| Formula | Space group | Case | Functional | Remark | Result | experimental value |
|---|---|---|---|---|---|---|
| GaBN2 | P3m1 | +2% biaxial strain in the (0001) plane, other dimensions held | DFT (PBEsol) | - | lowest optical phonon frequency at Γ (imaginary shown as negative) 257.4 cm^-1; average high-frequency dielectric constant 5.513; long-wavelength index of refraction (isotropic average) 2.348; extraordinary minus ordinary refractive index 0.045 | - |
| magnesium tin oxide Mg2SnO4 | C2/m | - | DFT-LDA | doubtful | hole conductivity effective mass (directional harmonic mean) 2.640 m₀ | - |
| Rh2Sn3Pb | Fmm2 | - | HSE06 hybrid DFT | - | V/N 20.0 Å³/atom | - |
| K3TaSeTe3 | Cm | Cm order with 50% unlike pairs | r2SCAN meta-GGA | - | relative energy vs. R3m ordering -0.155 meV per atom | - |
| GeO2 | C2/m | - | r2SCAN meta-GGA | doubtful | hole conductivity effective mass (directional harmonic mean) 3.595 m₀ | - |
| LiTlGeF6 | F-43m | - | PET-MAD-S 1.6 (machine-learned potential) | without LO-TO splitting | highest phonon wavenumber at q = 0 (without LO–TO splitting) 581 cm^-1 | - |
| Cu2In intermetallic | C2/m | - | DFT (PBEsol) | - | average DOS within approximately ±0.2 eV of the Fermi level 0.251 states/eV per atom; total-energy difference E − E_P63/mmc -13.94 meV per atom | - |
| C8H14O4 | P1 | - | HSE06+D3(BJ) | - | theoretical min. direct gap 6.902 eV; hole conductivity effective mass (directional harmonic mean) 3.062 m₀ | - |
| Hf2Zr2Se7Te | Cm | at 6 GPa | r2SCAN+D3(BJ) | - | first-shell Zr bond distance (max.) 2.841 angstrom; volume strain εV -12.09 % | - |
| Ag6Co intermetallic | R-3 | - | MACE-MPA-0 (machine-learned potential) | - | lowest optical phonon frequency at Γ (imaginary shown as negative) 79.88 cm^-1 | - |
| Cu2NiSn intermetallic | P4/mmm | -1.5% uniaxial strain along [110] | CHGNet 0.3.0 (machine-learned potential) | - | V/N 13.8 Å³/atom | unstrained Cu2NiSn (Fm-3m): volume 13.26 Å³/atom (diffraction) |
| Pt3Cu4Sn | C2/m | - | PET-OMat-S (machine-learned potential) | - | lowest optical phonon frequency at Γ (imaginary shown as negative) 61.89 cm^-1 | - |
| Ta6WMo intermetallic | I4/mmm | -0.5% biaxial strain in the (110) plane | r2SCAN meta-GGA | - | out-of-plane strain normal to (110) 0.514 % | - |
| HfTaMn2 | I41/amd | - | PET-OMat-S (machine-learned potential) | - | aggregate shear-wave velocity VS 2.323 km s⁻¹; θD from elastic constants 314.5 K | - |
| Sr4Li3AgTe4F4 | I-42m | -1% uniaxial strain along [110] | r2SCAN meta-GGA | - | average electron effective mass 0.34 m₀ | - |
| SnGeSeTe | R3m | -1% biaxial strain in the (10-10) plane | HSE06 hybrid DFT | - | theoretical band gap 0.48 eV | - |